Calculations on Zn6STe5 (C222, no. 21) with Stillinger-Weber (force field) yield a cell volume per atom of 27 Å^3/atom.
Calculations on Cd3Zn5S8 (P3m1, no. 156) with GGA-PBEsol yield a bulk modulus B of 70 GPa.
With PET-OMAD-S (machine-learned potential), we obtain for PMCA CZTS (under biaxial strain of -1.2% in the (001) plane) (remark: without LO-TO splitting) a highest phonon wavenumber at q = 0 (without LO–TO splitting) of 324 cm-1. Measurements on unstrained Cu2ZnSnS4 (I-4) find a highest zone-centre phonon of 352 cm⁻¹ (single crystal, polarised Raman scattering).
With GGA-PBEsol, we obtain for BaHg2 (Imma, no. 74) (with the lattice vectors of BaIn2) a lowest zone-center optical phonon frequency (negative if imaginary) of 25.66 cm-1.
Calculations on HfTaInAl (P4mm, no. 99) with TM yield a density of states N(E) averaged over approximately EF ± 0.2 eV of 0.494 states/eV per atom.
Calculations on Ni7Ge (Fm-3m, no. 225) (under biaxial strain of +1.2% in the (001) plane) with PET-OMat-S (machine-learned potential) (remark: without LO-TO splitting) yield a highest phonon wavenumber at q = 0 (without LO–TO splitting) of 295 cm-1.
Calculations on ScCu5 (P6/mmm, no. 191) with HSE yield a density of states N(E) averaged over approximately EF ± 0.2 eV of 0.443 states/eV per atom.
Calculations on Se (selenium) (P3_121, no. 152) (+2.25% shear, axes [11-20] and [0001]) with PET-OMat-S+D3(BJ) (machine-learned potential) yield an energy relative to the unstrained structure of 1.075 meV/atom and a shear stress of 0.644 GPa.
Calculations on Cs2CdCl3I (I4mm) with TASK (remark: doubtful) yield a hole effective mass mh* harmonically averaged over directions of 2.641 m₀.
Calculations on CdHgSTe (Pmm2) with HSE yield a calculated smallest direct gap of 0.308 eV.
With HSEsol, we obtain for Sr2RuGa (R3m, no. 160) a cell volume per atom of 32 Å^3/atom.
Calculations on SrAg2AlGe (Imm2) with GGA-PBEsol yield a bulk modulus B of 70 GPa.